DFT results

* TiScO₃ in #167, on the lattice of ScYO3: DFT-PBE total magnetic moment per atom 0.20 μB per atom
* Al₄NiCo₂Mn in #65, Cmmm order with 71% unlike pairs: DFT-PBEsol total magnetic moment per atom 0.11 μB per atom
* CrTlAgO₃ in #62: PBE+U total magnetic moment per atom 0.45 μB per atom
* Mn₂PbSeTe₂ in #44: DFT (r2SCAN) total magnetic moment per atom 1.67 μB per atom
* PbCo₃N in #221: DFT (r2SCAN) total magnetic moment per atom 0.84 μB per atom
* LaBi2FeO6 in R3: LDA (VWN) total magnetic moment per atom 0.50 μB per atom
* Ni₂Fe in #65, +1.5% biaxial strain in the (100) plane: RPBE total magnetic moment per atom 1.37 μB per atom; vs measured: unstrained Ni2Fe (alloy, Fm-3m): saturation moment per atom = 1.444 μB (2 K, SQUID)
* BiMnS₂Cl in #12: PBE+U total magnetic moment per atom 1.00 μB per atom
* CoRh in #187, +2.4% biaxial strain in the (10-10) plane, other dimensions held: DFT-PBE total magnetic moment per atom 1.28 μB per atom
* VHfTaSe6 in P3m1, -1.5% biaxial strain in the (0001) plane: optB88-vdW total magnetic moment per atom 0.12 μB per atom
* Fe₂Mn in #12: DFT-PBE total magnetic moment per atom 0.00 μB per atom
* half-Heusler ErNiSb in F-43m, -1.5% biaxial strain in the (001) plane: DFT (LDA) total magnetic moment per atom 0.93 μB per atom
* SnVTi₂Se₈ in #164, -3.6% biaxial strain in the (0001) plane: DFT-PBE total magnetic moment per atom 0.08 μB per atom
* CrSbCl in #156: rev-vdW-DF2 (remark: not the ground state) total magnetic moment per atom 1.19 μB per atom
* NiSrSi₂O₆ in #15: PBE+U total magnetic moment per atom 0.20 μB per atom
* CoTlLa₂O₆ in #14: DFT (r2SCAN) total magnetic moment per atom 0.00 μB per atom